{"compound": "Ti-Mo-Ga compound Ti₂MoGa", "space_group": "P4/mmm", "method": "DFT (PBEsol)", "remark": "without LO-TO splitting", "maximum zone-center phonon frequency (no LO-TO splitting) [1/cm]": 296}
{"compound": "scandium aluminum fluoride Sc₂AlF₉", "space_group": "P-3m1", "system": "-2.4% (0001) biaxial strain", "method": "r2SCAN meta-GGA", "ε_zz (z normal to the (0001) plane) [%]": 3.047}
{"compound": "cobalt platinum silicide CoPtSi", "space_group": "F-43m", "method": "HSE06 hybrid DFT", "computed E_gap [eV]": 0.00}
{"compound": "zinc-blende cadmium(II) selenide", "system": "uniaxially strained by +1.5% along [111]", "method": "SevenNet-0 (machine-learned potential)", "strain energy E_s [meV atom⁻¹]": 0.998, "tension-positive uniaxial stress [GPa]": 0.719}
{"compound": "Li₂MgGeTe₄", "space_group": "I-4", "system": "+2% (001) biaxial strain", "method": "DFT (PBEsol)", "lowest ω_opt(Γ) (< 0 if imaginary) [1/cm]": 36.37, "mean high-frequency relative permittivity": 7.115, "n_∞ (orientational average)": 2.667}
{"compound": "zirconium nitride Zr₃N₂", "space_group": "R-3m", "system": "under 3 GPa", "method": "r²SCAN+SOC", "atomic volume [Å³/atom]": 14.3}
{"compound": "TiSTe", "space_group": "P-3m1", "method": "optB88-vdW", "atomic volume [Å³/atom]": 23.4}
{"compound": "Zr-Mo compound Zr₂Mo", "space_group": "P-3m1", "system": "lattice parameters set to Ta₂Mo values", "method": "r2SCAN meta-GGA", "electronic DOS in a window of about ±0.2 eV centered on the Fermi energy [states/eV per atom]": 1.206, "Drude ħω_p (rms average over x, y and z) [eV]": 5.691, "Drude ħω_p (ab-plane component) [eV]": 5.643, "ω_p ∥ c [eV]": 5.785, "directionally averaged resistivity–mean free path product [10⁻¹⁶ Ω m²]": 6.675, "basal-plane resistivity scaling figure of merit (ρ_0λ) [10⁻¹⁶ Ω m²]": 6.489}
{"compound": "HfTi₃Si₂C₆", "space_group": "P3m1", "method": "DD-PBE0", "computed direct band gap [eV]": 1.236}
{"compound": "ZnTlAlSe₃Te", "space_group": "P1", "method": "HSE06 hybrid DFT", "computed direct band gap [eV]": 1.416}
{"compound": "Cd₅SSeTe₃", "space_group": "R3m", "system": "uniaxially strained by -0.8% along [0001]", "method": "HSE06 hybrid DFT", "unit-cell parameter a [Å]": 4.495, "lattice constant c [Å]": 54.61, "calculated density [g/cc]": 5.505, "average nearest-neighbor distance ⟨d_NN⟩ [Å]": 2.694, "shortest Se–neighbor distance in the first coordination shell [Å]": 2.650, "longest Se bond length in the first coordination shell [Å]": 2.709}
{"compound": "sodium scandium lead oxide NaScPb₂O₆", "space_group": "R3", "system": "+0.5% (10-10) biaxial strain", "method": "r2SCAN meta-GGA", "remark": "without LO-TO splitting", "maximum zone-center phonon frequency (no LO-TO splitting) [1/cm]": 584}
{"compound": "Hf₂CO", "space_group": "P4/mmm", "method": "r2SCAN meta-GGA", "remark": "doubtful", "enthalpy of formation [eV atom⁻¹]": -1.80}
{"compound": "HgTe", "space_group": "F-43m", "experiment": "volume 33.50 Å³/atom (diffraction)", "method": "SCAN", "atomic volume [Å³/atom]": 34.1}
{"compound": "strontium nickel silicide SrNi₂Si₂", "space_group": "I4/mmm", "system": "-1.2% (001) biaxial strain", "method": "DFT (PBEsol)", "atomic volume [Å³/atom]": 16.0}
{"compound": "Lu-Y-Cu compound LuY₂Cu", "space_group": "P4/mmm", "system": "lattice parameters set to LaY₂Cu values", "method": "HSE06 hybrid DFT", "electronic DOS in a window of about ±0.2 eV centered on the Fermi energy [states/eV per atom]": 0.867, "mean Fermi speed [10⁵ m/s]": 3.187}